Calculated properties

According to BEEF-vdW, GdCd₄O(BO₃)₃ [Cm] has a spin moment of Gd of 6.81 μB.

At the BLYP level, LaCuOS [P4/nmm] shows a lattice constant a of 4.068 Å and a lattice constant c of 8.810 Å. As measured, it has a = 4, c = 8.53 Å.

At the PBE0 level, T′-Nd₂CuO₄ (remark: in its own antiferromagnetic order; 4f moments left out) shows a magnetic moment of 0.00 μB per atom.

According to BLYP, PbCuAsS3 [Pmn21] has a static dielectric constant of 15.3. As measured, it has a static permittivity of 40 (seligmannite, 295 K, at 2 GHz).

At the PBE0 level, ZrPd [Cmcm] shows a volume of 18.9 Å³ per atom.

According to HSE06, ZrIrSn [P-62c] has a volume of 19.0 Å³ per atom. Measurements on ZrIrSn (P-62m) find a volume of 18.88 Å³/atom (diffraction).

At the HSEsol level, ZrB₁₂ [Fm-3m] shows an isotropic shear modulus of 222 GPa, an isotropic Young's modulus of 514 GPa, an isotropic Poisson's ratio of 0.158, an elastic constant C11 of 465 GPa, an elastic constant C12 of 143 GPa and an elastic constant C13 of 143 GPa. When ZrB12 (Fm-3m) is measured, the C11 is 443 GPa (low-temperature measurement) and the C12 is 129 GPa (low-temperature measurement).

According to HSE06, Heusler Mn₂VGa [Fm-3m] has a lattice constant a of 6.224 Å. In experiments on Mn2VGa (Fm-3m), a = 5.914 Å (polycrystal, powder XRD).

According to r2SCAN, tetragonal BiOI has a lattice constant a of 4.007 Å and a lattice constant c of 9.611 Å. Experimentally, it has a = 3.985, c = 9.129 Å (diffraction).

According to r2SCAN0, half-Heusler ZrNiSn has an isotropic shear modulus of 88.8 GPa, an isotropic Young's modulus of 220 GPa, an isotropic Poisson's ratio of 0.239, an elastic constant C11 of 276 GPa, an elastic constant C12 of 73.4 GPa and an elastic constant C13 of 73.4 GPa. In experiments on it, the shear modulus is 85 GPa (half-Heusler, isotropic polycrystal, printed as c44, RUS), the Young's modulus is 214 GPa (half-Heusler, polycrystal, PECS sintered, RUS) and the Poisson's ratio is 0.262 (half-Heusler, polycrystal, RUS).

At the rVV10 level, double perovskite Ba₂MgWO₆ [Fm-3m] shows a formation energy of -2.99 eV per atom.

At the PET-MAD (a learned potential that was trained on r2SCAN), at its own relaxed structure and not DFT's level, monoclinic LiBO₂ shows a formation energy of -2.56 eV per atom. Experiment gives LiBO2 (P21/c) a formation enthalpy of -1032.2 kJ/mol (298.15 K).